First-principles data

1. Br2In (C2/m): rVV10 cell volume per atom 36.1 Å^3/atom
2. CaCu4P2 (R-3m), on the lattice of CaCu4As2: PBEsol lowest zone-center optical phonon frequency (negative if imaginary) 41.91 1/cm
3. BMn2 (I4/mcm): MS1 average DOS within approximately ±0.2 eV of the Fermi level 0.772 states/eV per atom
4. Mg2Sc (Cmcm): r²SCAN+D3(BJ) cell volume per atom 22.4 Å^3/atom
5. KLiTe (P63/mmc): LDA cell volume per atom 28.4 Å^3/atom; vs measured: KLiTe (P4/nmm): volume 30.12 Å³/atom (diffraction)
6. CSi (Cmmm), external pressure of 4 GPa: r²SCAN+D3(BJ) distance from carbon to the furthest atom in its first coordination sphere 1.366 Å, ΔV/V -3.438 %
7. Cr6O (P-31m): HSE06 average DOS within approximately ±0.2 eV of the Fermi level 0.370 states/eV per atom, c11 307.8 GPa, c12 277.2 GPa, c13 220.0 GPa, c33 484.0 GPa, c44 -338.1 GPa
8. Ba2LaO6Ru (R-3): HSE06 (remark: not the ground state) a 6.061 Å, unit-cell parameter c 14.64 Å, density 6.532 g/cm³, average nearest-neighbour interatomic distance 2.153 Å, minimum first-shell coordination distance d_min of La 2.353 Å, distance from lanthanum to the furthest atom in its first coordination sphere 2.353 Å